Calculated properties

Ta2SnS4Se2 (space group P3m1), +1.2% biaxial strain in the (0001) plane
functional: OFR2
calculated band gap: 0.0 eV

orthorhombic TaCu2 (space group Fmmm)
functional: WC
average DOS within approximately ±0.4 eV of the Fermi level: 0.744 states/eV per atom

Ba2NiPtRu2Ge4 (space group P-4m2)
functional: r2SCAN
a-axis lattice constant: 4.131 angstrom
lattice constant c: 12.48 angstrom
mass density: 7.960 g cm⁻³
mean nearest-neighbour distance: 2.629 angstrom
d_min(Pt–first shell): 2.453 angstrom
longest Pt–X distance (X = first-shell neighbor): 2.453 angstrom

tetragonal CuAl2O4 (space group P-42m)
functional: PBEsol
lowest zone-center optical phonon frequency (negative if imaginary): 134.2 cm⁻¹

trigonal Pb3Zn3S4Te2 (space group P3m1)
functional: PBEsol
remark: without LO-TO splitting
top zone-centre optical mode: 299 cm⁻¹

tetragonal V4CrMn3 (space group P4/mmm)
functional: PET-OMat-S (machine-learned potential)
C44: 75.86 GPa
Hill-averaged Poisson ratio: 0.302
vL (polycrystal): 6.973 km/s
S-wave velocity of the polycrystalline material: 3.713 km/s
θD from the mean sound velocity: 539.7 K

Rb2AgCoCl6 (space group P-3m1)
functional: LDA
directionally averaged hole effective mass (harmonic mean): 2.652 m_e
Voigt–Reuss–Hill shear modulus: 9.13 GPa
Young's modulus (Voigt–Reuss–Hill average): 23.75 GPa
C11: 47.35 GPa
C12: 16.27 GPa

trigonal CaMnF6 (space group P312)
functional: MACE-MPA-0 (machine-learned potential)
remark: without LO-TO splitting
top zone-centre optical mode: 536 cm⁻¹

triclinic C22H32S4 (space group P-1)
functional: rVV10
atomic volume: 9 A^3/atom
expt.: volume = 9.39 Å³/atom (293 K, diffraction)

Pb4GeS2Se3 (space group R-3m), -0.5% biaxial strain in the (11-20) plane
functional: PBEsol
remark: doubtful: the gap is so narrow that the bands may be crossed or inverted
calculated Eg^dir: 0.053 eV

Co3Zn4 (space group R-3m), on the lattice of Ir3Zn4
functional: r2SCAN+rVV10
remark: doubtful: a control may not isolate what it is meant to, or may not be quite as described
average DOS within approximately ±0.2 eV of the Fermi level: 0.660 states/eV per atom
spin polarization near EF: -52.91 %
maximum site-projected spin moment: 1.805 μB

trigonal Lu2O (space group P-3m1)
functional: PBEsol
incompressibility: 99 GPa

Hf5Pt4Au (space group P4/mmm)
functional: HSE12s
atomic volume: 19 A^3/atom

tetragonal CsRbMnCl4Br2 (space group I-4m2)
functional: PET-OMat-S (machine-learned potential)
atomic volume: 32 A^3/atom

tetragonal UCuP2 (space group I4/mmm), +4.5% biaxial strain parallel to (001), zero out-of-plane strain
functional: HSE06
calculated band gap: 0.0 eV

monoclinic Cs2SiS3 (space group C2/m)
functional: HSE06
calculated band gap: 4.1 eV

La7YO12 (space group Pm)
functional: PET-OMat-S (machine-learned potential)
atomic volume: 16 A^3/atom

orthorhombic CoGe2 (space group Cmce)
functional: PBEsol
average DOS within approximately ±0.4 eV of the Fermi level: 0.443 states/eV per atom
Voigt–Reuss–Hill shear modulus: 75.77 GPa
Young's modulus (Voigt–Reuss–Hill average): 194.0 GPa
Hill-averaged Poisson ratio: 0.280
vL (polycrystal): 5.547 km/s
S-wave velocity of the polycrystalline material: 3.065 km/s

tetragonal MnCoPt6 (space group P4mm)
functional: PBEsol+DMFT
largest long-lived d-shell local moment in the paramagnetic state: 3.933 μB
maximum instantaneous local moment of a d shell: 4.047 μB

Sc2Co3Si (space group P63/mmc)
functional: HSE06
formation energy: -0.3 eV/atom

tetragonal CaIn2Te4 (space group I422), (001) biaxial strain, ε = -1.5%
functional: HSE06
(001) out-of-plane strain: 0.575 %

rhombohedral Sc3FeS6 (space group R-3)
functional: PBEsol
atomic volume: 19 A^3/atom

cubic TaZn2 (space group Fd-3m)
functional: PBEsol+SOC
average DOS within approximately ±0.2 eV of the Fermi level: 0.424 states/eV per atom

trigonal Li14P2N6O3 (space group P-3), (0001) biaxial strain, ε = +1.2%
functional: PBEsol
calculated band gap: 3.7 eV

monoclinic ordered In0.5Al0.5Sb (space group Cm)
functional: MACE-MPA-0 (machine-learned potential)
atomic volume: 26 A^3/atom

CrPt2Cd (space group P4/mmm), -1.2% uniaxial strain along [110]
functional: PBEsol
magnetic moment: 0.0 μB/atom

cubic HfTaF6 (space group Fm-3m)
functional: r2SCAN
remark: doubtful: a missing or small moment may come from starting with too little spin, or none
mass density: 5.618 g cm⁻³
a-axis lattice constant: 8.241 angstrom
average of the 6 shortest interatomic distances from the Ta site: 2.090 angstrom

rhombohedral BaTiO3 (space group R3m)
functional: r2SCAN
mass density: 5.944 g cm⁻³
mean nearest-neighbour distance: 2.053 angstrom
a-axis lattice constant: 5.680 angstrom
lattice constant c: 6.994 angstrom
closest interatomic contact involving titanium: 1.872 angstrom
expt.: a = 5.654, c = 6.954 Å (diffraction); BaTiO3 (tetragonal, P4mm): density = 6.02 g/cm³ (calculated from crystal structure)

orthorhombic BaCuGa2 (space group Cmcm)
functional: HSE12s
average DOS within approximately ±0.2 eV of the Fermi level: 0.357 states/eV per atom

trigonal ordered In0.5Ga0.5P (space group P3m1), (0001) biaxial strain, ε = -1.5%
functional: HSE06
electron effective mass: 0.19 m_e
expt.: In0.5Ga0.5P (alloy, F-43m): electron mass = 0.092 m_e (film, optically detected cyclotron resonance)

C6H12As2O8 (space group P-1)
functional: rVV10
remark: doubtful
electron effective mass: 1.67 m_e

tetragonal ordered Ni3Si0.5Ge0.5 (space group P4/mmm), P4/mmm configuration, 67% heteroatomic pairs
functional: HSE06
calculated band gap: 0.0 eV